DFT (PBEsol) gives the (100) surface of NaMgAs [P4/nmm] (10.9 Å film) an electron affinity χ of 3.46 eV.
hybrid DFT (HSE06) gives the orthorhombic GeSiO4 (010) surface [#18] (7.0 Å thick layer) a calculated E_g of 4.47 eV.
DFT (PBE) gives the (010) surface of SnSiO4 [Cmmm] (9.8 Å film) a surface energy γ of 1.14 J/m^2.
DFT (PBEsol) predicts that the cubic LiRuGa2 (110) surface [#225] (4.3 Å thick layer) has a work function Φ of 3.89 eV.
DFT (PBEsol) predicts that a neutral C interstitial in rhombohedral TiCrC2 [#166] (28 atoms per supercell, pure elements as reference) has a ΔE_f of 3.29 eV.
PBE+D3(BJ) predicts that the orthorhombic HgZn2Se3 (100) surface [#44] (4.1 Å thick layer) (remark: doubtful: it includes the strain energy of another functional's geometry) has a surface energy γ of 0.39 J/m^2.
DFT (PBE) gives the monoclinic CoAl6 (001) surface [#12] (6.3 Å thick layer) a nearest-neighbor distance averaged over all atoms of 2.634 Å, a height difference between the highest and lowest nuclei in the film of 5.730 Å and a shortest nearest-neighbor distance of 2.604 Å.
DFT (PBE) predicts that B4AlSb3As2 [Imm2] has a mass density of 5.267 g/cm³, a nearest-neighbor distance averaged over all atoms of 2.205 Å, a lattice parameter a of 3.688 Å, a length of lattice vector b of 18.84 Å, a c of 5.313 Å and a mean bond length at the Sb site for 3-fold coordination of 2.327 Å.
DFT (PBEsol) gives the phenacite-type germanium nitride (0001) surface (4.6 Å thick layer) an electron affinity χ of 5.75 eV.
PBE+SOC predicts that WC-type niobium nitride has an electronic DOS in a window of about ±0.2 eV centered on the Fermi energy of 0.117 states/eV per atom.
DFT (PBE) gives Hf substituting for W in tetragonal WGeSi [#107] (substituted fraction x = 1/9) an electronic DOS in a window of about ±0.4 eV centered on the Fermi energy of 0.242 states/eV per atom.
r2SCAN+D3(BJ) gives a two-dimensional structure of monoclinic WMoSe4 [#12] (3 monolayers) a nearest-neighbor distance averaged over all atoms of 2.527 Å, a vertical distance between the top and bottom atoms of 16.39 Å and an average spacing between adjacent layers of 6.533 Å.
GFN1-xTB (tight binding) predicts that rhombohedral PbSi2N4 [#160] has a modulus of rigidity (Hill average) of 113.5 GPa, a Young's modulus (Voigt–Reuss–Hill average) of 274.8 GPa, an elastic modulus C11 of 328.4 GPa, an elastic modulus C12 of 86.46 GPa, an elastic modulus C13 of 82.71 GPa and an elastic modulus C33 of 268.8 GPa.
DFT (PBE) predicts that the orthorhombic In4GaAs5 (010) surface [#44] (10.8 Å thick layer) has a calculated E_g of 0.57 eV. When In0.8Ga0.2As (alloy, zinc blende, F-43m) is measured, the band gap is 0.52 eV (film, 300 K, photoluminescence).
DFT (PBE) gives a neutral Se vacancy (next to 1 Bi and 5 Sb) in a sheet of BiSb3Se3Te3 (20 atoms per supercell, pure elements as reference) a ΔE_f of 1.73 eV.
PET-MAD-S 1.6+D3(BJ) (machine-learned potential) predicts that Bi substituting for Te (site 3 of 3) in monoclinic Mo4S3Se2Te3 [#8] (substituted fraction x = 1/6) has a ΔE_sub of 0.87 eV.
hybrid DFT (HSE06) predicts that the rhombohedral YAlN2 (11-20) surface [#160] (6.8 Å thick layer) has a calculated smallest valence-to-conduction band gap at the same k-point of 2.356 eV.
HSE06@PBE gives a (100) film of ZrO2 (about 8 Å thick) a calculated smallest valence-to-conduction band gap at the same k-point of 5.486 eV.
DFT (PBE) gives Sn substituting for Mo (site 2 of 2) in hexagonal molybdenum mononitride [#194] (substituted fraction x = 1/16) an electronic DOS in a window of about ±0.4 eV centered on the Fermi energy of 0.424 states/eV per atom.
DFT (LDA) predicts that a neutral Zr vacancy in cubic Ba2ZrTiO6 [#225] (40 atoms per supercell, pure elements as reference) has a ΔE_f of 16.16 eV.
DFT (PBE) gives Zn substituting for Ga in tetragonal Hf2GaSb3 [#115] (substituted fraction x = 1/4) (remark: doubtful: it includes the strain energy of another functional's geometry) a ΔE_sub of 0.27 eV.
DFT (PBEsol) predicts that trigonal CrFeTe2 [#164] has a lattice parameter a of 4.006 Å, a c of 5.330 Å, a mass density of 8.139 g/cm³, a nearest-neighbor distance averaged over all atoms of 2.626 Å and a shortest nearest-neighbor distance of 2.612 Å.
SevenNet-0 (machine-learned potential) gives Y2InGaAl2N6 [P1] a transverse acoustic velocity v_T in polycrystalline form of 3.330 km s⁻¹ and a Debye temperature from elastic constants of 462.5 K.
DFT (PBEsol) predicts that Ni2PAs [P-6m2] has a formation enthalpy of -0.39 eV atom⁻¹.